| Crystal | Space group | Case | Method | Remark | Result | experimental value |
|---|---|---|---|---|---|---|
| rhombohedral ScAlO3 (scandium orthoaluminate) | R3, No. 146 | - | DFT (PBE) | - | density 3.744 g/cm³; mean nearest-neighbour (NN) spacing 1.952 Å; lattice parameter along the a axis 5.197 Å; c-axis length 13.65 Å | ScAlO3 (perovskite, Pnma): density 4.28 g/cm³ |
| rhombohedral In2S3 (diindium trisulfide) | R-3m, No. 166 | ε = +2% along [1-100], all other strain components zero | DFT-LDA | - | computed E_g 0.21 eV | unstrained In2S3 (beta, tetragonal, I41/amd): band gap 2.0 eV (single crystal, optical absorption) |
| tetragonal NbNi4 | I4/m, No. 87 | - | MACE-MPA-0 (machine-learned potential) | - | C44 117.7 GPa; Poisson's ratio (Hill) 0.322; aggregate compressional wave velocity V_P 5.994 km s⁻¹; isotropic aggregate V_S 3.074 km s⁻¹; Debye characteristic temperature from elastic data 445.2 K | - |
| CdZnSSe | P3m1 | - | DFT-LDA | - | formation enthalpy -0.66 eV atom⁻¹ | - |
| rhombohedral Ba2BiTaO6 | - | under biaxial strain of -3% in the (10-10) plane | DFT (PBEsol) | - | c-axis length 14.21 Å; density 8.323 g/cm³; mean nearest-neighbour (NN) spacing 2.158 Å; min. Ta–1NN distance 1.979 Å; longest Ta–X distance (X = first-shell neighbor) 1.997 Å; strain perpendicular to the (10-10) plane 2.893 % | - |
| orthorhombic CrNbSe4 | Cmmm, No. 65 | - | MACE-MPA-0 (machine-learned potential) | - | V/N 22.5 Å3/atom | - |
| rhombohedral Na2V3SeO8 | R-3m, No. 166 | - | r2SCAN meta-GGA | - | net magnetic moment μ 0.36 μ_B/atom | - |
| tetragonal BaCaTi2O6 | P4/mmm, No. 123 | 67% unlike-species pairs, P4/mmm ordering | rigid-ion Morse (force field) | - | relative energy E_rel (reference: Fm-3m ordering) -9.888 meV/atom | - |
| hexagonal W3HfS8 | P-6m2, No. 187 | under biaxial strain of -3% in the (0001) plane | r2SCAN+rVV10 | - | DOS near E_F (about ±0.4 eV) 0.101 states/eV per atom | - |
| In2GaAl2Sb5 | Cm | -1.5% biaxial strain in the (001) plane | DFT (PBEsol) | - | effective mass of electrons 0.04 m_e | - |
| orthorhombic KB2C6 | Amm2, No. 38 | ε = +1.5% along [010], all other strain components zero | DFT (PBE) | doubtful | strain energy 3.289 meV/atom | - |
| MnFe2Co2Ni7 | Pmmm | -1% biaxial strain in the (001) plane | DFT (PBE) | - | net magnetic moment μ 1.34 μ_B/atom | - |
| cubic boron monophosphide | - | - | PBE0 | - | computed minimum direct band gap 5.048 eV | BP (F-43m): smallest direct gap 4.25 eV (film, photo- and electroreflectance) |
| orthorhombic Cr2MnPt3Ni2 | Cmmm, No. 65 | - | PET-OMat-S (machine-learned potential) | not the ground state | minimum optical phonon frequency ω_min at the Γ point (imaginary modes negative) 94.43 cm⁻¹ | - |
| monoclinic NiFe | C2/m, No. 12 | -1.6% [001] uniaxial strain | WC | - | DOS near E_F (about ±0.2 eV) 0.868 states/eV per atom; average v_F 2.995 10⁵ m/s; DOS spin polarization near E_F -60.97 %; maximum local spin moment 2.624 Bohr magnetons | unstrained Fe0.5Ni0.5 (alloy, Fm-3m): ordered moment 2.6 μB (for Fe, neutron diffraction and magnetometry) |
| zinc-blende aluminum monophosphide | F-43m, No. 216 | under biaxial strain of +0.5% in the (110) plane | DFT-LDA | - | strain energy 0.538 meV/atom; mean biaxial stress (tension positive) 0.899 GPa | - |
| rhombohedral Co4GeSi3 | R3, No. 146 | 12 GPa | r2SCAN meta-GGA | - | relative change in volume ΔV/V_0 -4.551 % | - |
| trigonal FeNiPBr | P3m1, No. 156 | - | DFT (PBEsol) | - | DOS near E_F (about ±0.2 eV) 0.841 states/eV per atom; average v_F 1.641 10⁵ m/s; DOS spin polarization near E_F -42.16 %; maximum local spin moment 0.312 Bohr magnetons | - |
| NiSi2 | Fm-3m | - | DFT (PBE) | - | DOS near E_F (about ±0.2 eV) 0.304 states/eV per atom; average v_F 6.869 10⁵ m/s | - |
| monoclinic Ge4SSe3 | Pm, No. 6 | under biaxial strain of +1% in the (001) plane | rev-vdW-DF2 | - | V/N 23.3 Å3/atom | - |
| AuGaTe2 | Cmmm | P4/mmm order with 67% unlike pairs | DFT (PBE) | doubtful | relative energy E_rel (reference: P4/nmm ordering) -3.150 meV/atom | - |
| NiBrI | R3m | +1.5% biaxial strain in the (0001) plane | PBE+D3(BJ) | - | V/N 25.7 Å3/atom | - |
| tetragonal SrPd2Ge2 | I4/mmm, No. 139 | 8 GPa | MACE-MPA-0 (machine-learned potential) | - | V/N 18.7 Å3/atom | - |
| rhombohedral Cd3Zn2S5 | R3m, No. 160 | +1% [11-20] uniaxial strain | DFT (PBE) | - | directionally averaged hole effective mass (harmonic mean) 0.366 m_e; strain energy 0.340 meV/atom; stress along the uniaxial loading direction (positive for tension) 0.569 GPa | - |